DFT results

formula & symmetry & case & expt. & method & remark & CBM effective mass [m0] \\
\hline
Li3NbS2Se2 & #35 & - & - & r²SCAN & - & 1.77 \\
La4PtO8 & #65 & - & - & PBEsol & - & 0.58 \\
Cd2MgSe2Te & #156 & - & - & PBEsol & - & 0.08 \\
C10H4N2S2 & #2 & (010) biaxial strain, ε = +0.5% & - & r2SCAN+D3(BJ) & doubtful & 2.12 \\
SnI3Br & #31 & - & - & TM & doubtful & 1.34 \\
CH3I & P21/c & - & - & HSE06+D3(BJ) & - & 1.74 \\
C4H8N2O2Se & #2 & - & - & PBEsol+D3(BJ) & doubtful: the cell may not be fully relaxed & 3.85 \\
Zn3Cd5S8 & #6 & - & - & r²SCAN & - & 0.17 \\
CF4 & #36 & P = 2 GPa & - & rev-vdW-DF2 & - & 0.67 \\
Be2Zn3S3Te2 & #160 & - & - & PBEsol & - & 0.20 \\
InAu3O6 & #2 & - & - & r²SCAN & doubtful: two programs disagree under PBEsol & 0.87 \\
C4H5N3O5 & #2 & (001) biaxial strain, ε = -2.4% & - & r2SCAN+D3(BJ) & doubtful & 4.67 \\
KHgNO3Cl2 & #194 & - & - & r²SCAN & - & 1.23 \\
In7GaSe4S4 & P3m1 & at 0.5 GPa & - & SCAN+rVV10 & - & 0.18 \\
CdGeZn2O4 & P2/m & - & - & LDA & - & 0.46 \\
YGaI2Cl2 & #2 & (001) biaxial strain, ε = +1% & - & r²SCAN & doubtful & 1.35 \\
β-berlinite (AlPO4) & - & under biaxial strain of +2% in the (0001) plane, other dimensions fixed & - & r²SCAN & - & 0.54 \\
MoSe2 & #187 & P = 2 GPa & MoSe2 (1H monolayer, P63/mmc): electron mass 0.8 m_e (monolayer, temperature dependence of Shubnikov-de Haas oscillation amplitude) & HSE06+D3 & - & 0.49 \\
BaCa4Te3Se2 & Cm & +1.2% biaxial strain in the (010) plane & - & PBEsol & doubtful & 0.37 \\
LaAuO2 & #58 & (010) biaxial strain, ε = +1% & - & HLE17 & doubtful & 8.58 \\
CuGeF4 & C2/c & on the lattice of MnGeF4 & - & HSE06 & doubtful & 3.04 \\
NaS & Cmce & - & - & HSE03 & - & 0.58 \\
Be2Zn5S7 & R3m & +3% biaxial strain in the (0001) plane & - & r²SCAN & - & 0.25 \\
C26H16Te2 & P21/c & - & - & rVV10 & doubtful & 1.46 \\
SnGe3Se3Te & Pm & +2.25% shear strain between [010] and [100] & - & r2SCAN+rVV10 & - & 0.24 \\
Pb2BiTaO6 & #25 & - & - & r²SCAN & - & 0.57 \\
SrHfO3 & #63 & - & - & PBEsol & - & 0.55 \\
AuGaSe2 & #72 & - & - & sX-LDA & - & 0.16 \\
Sr4PBiS & #107 & P = 1 GPa & - & PBEsol & - & 0.09 \\
Cs2ZrClBr5 & #107 & - & - & OFR2 & doubtful & 1.60 \\
Se3Te2 & #9 & (001) biaxial strain, ε = +1.2% & - & r2SCAN+D3(BJ) & - & 0.42 \\
La2YIn3S6 & #12 & (010) biaxial strain, ε = +2.25% & - & PBEsol & - & 0.80 \\